Simulation summary

We ran DFT-PBE on trigonal V₅Pt [P3̄m1] and found that its heat of formation is -0.26 eV per atom. We ran VASP (PBE) on a 16-µm-thick diamond-cubic carbon drift layer doped at 4×10¹⁵ cm⁻³ and found that its electrical breakdown voltage is 2500 V, its electron drift velocity at breakdown is 1.67 10⁷ cm/s and its hole ionisation threshold energy is 6.28 eV. We ran DFT (r2SCAN) on hexagonal ErIr₃B₂ [P6/mmm] (remark: 4f moments left out) and found that its magnetic moment per atom is 0.00 μ_B/atom. When nitrogen-doped Cu₂O with a dopant concentration of 10^18.3 cm⁻³, annealed at 775 °C after growth at 1100 °C, an anion share of 1 and a hydrogen partial pressure of 10^−2 bar is calculated with VASP (PBEsol) (remark: hydrogen from H2 or its compound with the anion, whichever gives it the lower chemical potential), the log10 of the hole concentration in cm⁻³ is 20.81 and the dopant supersaturation is 0.458 eV. We ran hybrid DFT (HSE06) on tetragonal TlBeF₅ [I4̄] and found that its calculated bandgap is 4.79 eV. When H|Si2|H with 15×10¹² holes per cm² is calculated with our DFT code (LDA, charged gate), the electric-field-induced change in Eg is -5 meV, the V_gate is -1.63 V and the capacitive effective thickness is 1.69 nm. We ran r2SCAN+rVV10 on HfHg [P4/mmm] and found that its heat of formation is -0.13 eV per atom. We ran VASP (PBEsol with hybrid band edges) on GaSb grown at 475 °C and anion share 0.9 with Zn and Te doping concentrations of 10^20.4 and 10^20.3 cm⁻³ and found that its log10 of the hole concentration in cm⁻³ is 19.71, its log₁₀ of the concentration of compensating charges in cm⁻³ is 19.65, its log₁₀ of the solute saturation concentration in cm⁻³ is 20.57 and its dopant supersaturation is -0.0141 eV. We ran r2SCAN+rVV10 on LiHS [P4/nmm] and found that its cell volume per atom is 16.1 Å³/atom. Experimentally, LiHS (Ama2) has a volume of 15.90 Å³/atom (diffraction). When ScAlCS [P63mc] is calculated with r2SCAN+rVV10, the cell volume per atom is 14.8 Å³/atom. We ran DFT-PBE on CsCl-type ZrOs(211) and found that its surface energy σ is 2.50 J/m². We ran DFT (r2SCAN) on ZnBeO2 [I-42d] and found that its cell volume per atom is 9.0 Å³/atom. When Pd3As [I-4] is calculated with DFT (r2SCAN), the volumetric mass density is 10.69 g/cm3, the energy relative to competing phases is -23 meV per atom, the atomisation energy per atom is 4.16 eV per atom and the electronic density of states at the Fermi level N(EF) is 0.38 per eV per atom. When it is measured, the density is 10.88 g/cm³ (tetragonal, synthetic). We ran DFT (r2SCAN) on rhombohedral YPt₃ [R3̄m] and found that its calculated bandgap is 0.00 eV. We ran DFT (r2SCAN) on rhombohedral ordered GeTe₀.₂₅S₀.₇₅ [R3] and found that its volumetric mass density is 4.28 g/cm3, its energy relative to competing phases is 90 meV per atom and its atomisation energy per atom is 3.47 eV per atom. We ran r2SCAN+rVV10 on tetragonal PbThF₈ [I4̄] and found that its cell volume per atom is 14.7 Å³/atom. We ran r2SCAN+rVV10 on RaSeS [P21/m] and found that its cell volume per atom is 32.0 Å³/atom. When the (100) surface of HoIrSi3 [I4mm] is calculated with DFT (r2SCAN), the surface energy σ is 1.32 J/m². When vacant triply coordinated oxygen site next to a single Sr atom in HfO₂ with Δμ(O) set to −2 eV is calculated with hybrid DFT (HSE06) (remark: Fermi level 2 eV below the conduction edge), the E^f is 2.73 eV. We ran DFT (r2SCAN) on triclinic ZnAl₂Rh₂O₇(101̄) [P1̄] and found that its IP is 6.04 eV. When the (100) surface of NiPtGe [Pnma] (no spin) is calculated with DFT (r2SCAN), the surface energy σ is 1.36 J/m². We ran DFT (r2SCAN) on TlBe2F5 [P321] and found that its cell volume per atom is 14.3 Å³/atom. When TlBe2F5 (P2/c) is measured, the volume is 14.79 Å³/atom (diffraction). We ran DFT-PBE on CaSb2 [P21/m] and found that its magnetic moment per atom is 0.00 μ_B/atom. When tetragonal Sc₂Rh₃Pb(001) [P4/mmm] is calculated with r2SCAN+rVV10, the surface energy σ is 1.11 J/m².